According to DFT (PBE), Pa3O4N2Br (space group R-3m) has a volume of 15.4 Å³/atom.
At the HSE06+D3 level, chalcopyrite CdSiAs<sub>2</sub> shows a volume of 23.0 Å³/atom.
At the r2SCAN+rVV10 level, LiTl<sub>3</sub>Cl<sub>6</sub> (lithium thallium chloride) (space group Fm-3m, No. 225) shows a volume of 25.7 Å³/atom.
Experimentally, LaCuO2 (R-3m) has a volume of 18.10 Å³/atom (diffraction). According to r2SCAN meta-GGA, LaCuO<sub>2</sub> (lanthanum copper oxide) (space group P6<sub>3</sub>/mmc, No. 194) has a volume of 18.1 Å³/atom.
As measured, AgTe3I (Pmna) has a volume of 33.55 Å³/atom (diffraction). According to r2SCAN+rVV10, AgTe<sub>3</sub>I (space group Pmna, No. 53) has a volume of 34.1 Å³/atom.
When ZnCu2SiS4 (Pmn21) is measured, the volume is 18.26 Å³/atom (296 K, diffraction). According to r2SCAN meta-GGA, wurtzite-kesterite ZnCu<sub>2</sub>SiS<sub>4</sub> has a volume of 17.9 Å³/atom.
At the r2SCAN meta-GGA level, Sr<sub>3</sub>AuH<sub>5</sub> (strontium gold hydride) (space group Cmcm, No. 63) shows a volume of 17.1 Å³/atom.
At the r2SCAN meta-GGA level, SnLi<sub>2</sub>PoO<sub>6</sub> (space group Pnn2, No. 34) shows a volume of 11.6 Å³/atom.